Simulation summary

Calculations on cubic aluminum antimonide with DFT-HSE06 yield a volume of 29.4 Å³/atom. Experimentally, it has a volume of 28.86 Å³/atom (diffraction).

Calculations on In5Pd2Sc4 (Pbam) with DFT-r2SCAN yield a volume of 21.1 Å³/atom.

With DFT-HSE06, we obtain for LiMgAlMo3O12 (P-1) a volume of 13.7 Å³/atom.

Calculations on HfSnSe3 (Pnma) with r²SCAN+rVV10 yield a volume of 26.8 Å³/atom.

Calculations on Ru2Bi5O12 (C2/m) with DFT-r2SCAN yield a volume of 14.4 Å³/atom.

With DFT-r2SCAN, we obtain for FeCd2SbO6 (R3) a volume of 12.3 Å³/atom.

Calculations on Cs3OsO4 (Pnma) with DFT-r2SCAN yield a volume of 23.4 Å³/atom.

With DFT-PBEsol, we obtain for Mg2LaP2 (P-3m1) a volume of 21.8 Å³/atom.

Calculations on CrWB2 (Amm2) with DFT-r2SCAN yield a volume of 9.5 Å³/atom.

Calculations on Sc3BiTe2 (Cmcm) with r²SCAN+rVV10 yield a volume of 26.1 Å³/atom.

Calculations on Zn7Nb6 (R-3m) with DFT-r2SCAN yield a volume of 15.4 Å³/atom.

With DFT-r2SCAN, we obtain for CrTa2B6 (P6/mmm) a volume of 8.8 Å³/atom.